Calculated properties

| crystal | symmetry | case | theory | remark | volume [Å³ per atom] | experiment |
|---|---|---|---|---|---|---|
| ordered Ga0.5Al0.5N | P3m1 | - | PET-OMat-S (machine-learned potential) | - | 11.2 | - |
| InP (indium(III) phosphide) | - | - | rSCAN | - | 25.6 | volume = 25.41 Å³/atom (diffraction) |
| tantalum niobium nitride (Ta5NbN6) | Cm | -1% [010] uniaxial strain | DFT (PBE) | - | 11.5 | - |
| high-temperature hexagonal cesium trichlorocuprate(II) | P6_3/mmc | under 2 GPa pressure | SevenNet-0 (machine-learned potential) | - | 25.1 | CsCuCl3 (P6122) at ambient pressure: volume = 26.94 Å³/atom (diffraction) |
| RuO2 (ruthenium oxide) | P4_2/mnm | ε_biax = -1% in the (001) plane | PET-OMAD-S (machine-learned potential) | - | 10.2 | unstrained RuO2 (P42/mnm): volume = 10.45 Å³/atom (diffraction) |
| Mg3ZnO4 | Pm-3m | -0.5% uniaxial strain along [110] | PBE+U | - | 9.7 | - |
| MgO (magnesia) | - | -0.75% [110] uniaxial strain | PW91 | - | 9.7 | unstrained MgO (Fm-3m): volume = 9.34 Å³/atom (300 K, diffraction) |
| LiAsF6 | R-3 | - | DFT (PBEsol) | doubtful | 12.0 | - |